Computed values

Within optB88-vdW, Co3GePdSi3 [R3] (pressure: 20 GPa) is found to have a mean atomic volume of 11.2 Å³ per atom. Within r²SCAN, CoIrTa [P63/mmc] is found to have a mean atomic volume of 13.8 Å³ per atom. Within r²SCAN, V5W3Pd4 [I4mm] (I4mm order with 50% unlike pairs) is found to have a unit-cell edge length a of 4.274 Å, a cell length c of 19.05 Å, a mass per unit volume of 11.76 g/cm^3 and a mean NN distance of 2.614 Å. Within LDA, Ag2Al5Cu [Cmmm] ((010)-plane biaxial strain: -1.5%) is found to have a DOS near EF (about ±0.2 eV) of 0.332 states/eV per atom. Within LDA, Sc4RuPd2Zn [R-3m] is found to have a DOS near EF (about ±0.2 eV) of 0.581 states/eV per atom. RhSn2 [Cmce] (-1% strain applied along the [100] axis) was studied in GGA-PBEsol (remark: doubtful: the average over energy may be far from the value at the Fermi level itself, and can even change the other way), where its DOS near EF (about ±0.4 eV) equals 0.384 states/eV per atom. Within r²SCAN, GeMg2SiSr2 [Pmc21] (remark: doubtful: the gap is so narrow that the bands may be inverted) is found to have an orientationally averaged effective hole mass (harmonic average) of 0.246 m₀. Within r²SCAN, La4O8Pd [Cmmm] (remark: doubtful) is found to have a CBM effective mass of 1.61 m₀. Ag4B4SSe6Te [P1] was studied in HSE, where its mean atomic volume equals 19.2 Å³ per atom. MoNiRu2 [P4/mmm] was studied in HSE, where its DOS near EF (about ±0.2 eV) equals 0.380 states/eV per atom and its average Fermi velocity equals 7.399 10⁵ m/s. Within GGA-PBEsol, MoN2Zr [P4/mmm] is found to have a mean atomic volume of 10.8 Å³ per atom. Al4GaNP4 [Imm2] (-2% strain applied along the [001] axis) was studied in r²SCAN, where its orientationally averaged effective hole mass (harmonic average) equals 0.464 m₀, its strain energy Es equals 2.104 meV atom⁻¹ and its σ_uniaxial (tensile > 0) equals -1.784 GPa. BaCu2Se4Si [I222] (+0.8% strain applied along the [100] axis) was studied in GGA-PBEsol, where its calculated band-gap energy equals 0.39 eV. Experiment gives unstrained BaCu2Se4Si (P3221) a band gap of 2.62 eV (powder). Cr3S4 [R-3] was studied in GGA-PBEsol, where its formation enthalpy equals -0.77 eV/atom. Experimentally, Cr3S4 (brezinaite, C2/m) has a formation enthalpy of -599.2 kJ/mol (298.15 K). Within LDA, Au2MnPd9 [P4/mmm] is found to have a total magnetic moment per atom of 0.40 Bohr magnetons per atom. Within r2SCAN+rVV10, CsF5FrMn [Pmmm] (remark: doubtful) is found to have a CBM effective mass of 7.56 m₀. AlCo2Cu2Ir [Imm2] was studied in PET-OMat-S (machine-learned potential), where its formation enthalpy equals 0.01 eV/atom. Within MACE-MPA-0 (machine-learned potential), HLiTe [Pmc21] ((100)-plane biaxial strain: +0.75%) is found to have a mean atomic volume of 23.3 Å³ per atom. Within HSE, Al4AuNi2 [R-3m] (lattice parameters set to Ni2CuAl4 values) is found to have a calculated band-gap energy of 0.00 eV. Co5PtCu [I4mm] was studied in SevenNet-0 (machine-learned potential), where its formation enthalpy equals 0.05 eV/atom. BaFe2O6Sn [P4/mmm] was studied in MACE-MPA-0 (machine-learned potential), where its lowest optical-branch frequency at the BZ center (negative for an imaginary mode) equals -179.1 cm⁻¹. Ge3Si4C3 [R3m] (at 3 GPa) was studied in GGA-PBEsol, where its mean atomic volume equals 14.4 Å³ per atom. alpha-nickel molybdate (+2.4% biaxial strain parallel to (100), zero out-of-plane strain) was studied in GGA-PBEsol (remark: doubtful), where its orientationally averaged effective hole mass (harmonic average) equals 4.095 m₀. CdZn3Te4 [P-4m2] was studied in HSE, where its calculated band-gap energy equals 2.10 eV. HfZr2TiN4 [Fmmm] was studied in HSE, where its DOS near EF (about ±0.4 eV) equals 0.297 states/eV per atom. FeRu3 [I4/mmm] was studied in r2SCAN+rVV10 (remark: not the ground state), where its DOS near EF (about ±0.2 eV) equals 1.127 states/eV per atom, its average Fermi velocity equals 3.783 10⁵ m/s, its spin polarization near EF equals 19.30 % and its maximum local spin moment equals 2.791 μB. SnSe (tin monoselenide) [I4/mmm] was studied in HSE, where its DOS near EF (about ±0.2 eV) equals 0.041 states/eV per atom. Within SevenNet-l3i5+D3(BJ) (machine-learned potential), La2CF2 [R-3m] is found to have an elastic modulus C11 of 150.5 GPa, an elastic modulus C12 of 58.83 GPa, an elastic modulus C13 of 19.89 GPa, an elastic modulus C33 of 66.29 GPa and an elastic modulus C44 of -2.07 GPa. VIr4Si5 [P3m1] was studied in HSE12s+SOC, where its DOS near EF (about ±0.2 eV) equals 0.302 states/eV per atom. Within PET-MAD-S 1.6 (machine-learned potential), AlSc2Se [R3m] is found to have a VRH shear modulus G of 41.14 GPa, a Hill-averaged Young's modulus of 104.1 GPa, an elastic modulus C11 of 116.1 GPa, an elastic modulus C12 of 43.05 GPa, an elastic modulus C13 of 56.68 GPa and an elastic modulus C33 of 124.5 GPa. anatase titanium dioxide ((001)-plane biaxial strain: -3%) was studied in GGA-PBEsol, where its lattice strain Δd/d0 of the (001) planes equals 5.104 %. Within HISS, IrSnTe4 [P2/m] (ordered P2/m structure with 67% unlike-atom pairs) (remark: doubtful: it includes the strain energy of another functional's geometry) is found to have an energy per atom referenced to the C2/m atomic arrangement of -13.11 meV atom⁻¹.